Simulation summary

| Formula | Symmetry | System | observed | Method | V/N [Å³/atom] |
|---|---|---|---|---|---|
| Al2B3N5 | Imm2 | at p = 9 GPa | - | r2SCAN meta-GGA | 7 |
| SrAg2PbCl6 | R-3 | uniaxially strained by +0.75% along [1-100] | - | r2SCAN meta-GGA | 29 |
| CaCO3 | R32 | - | CaCO3 (R-3c): volume 12.25 Å³/atom (diffraction) | r2SCAN meta-GGA | 13 |
| AuRh | P-6m2 | - | - | MACE-MPA-0 (machine-learned potential) | 16 |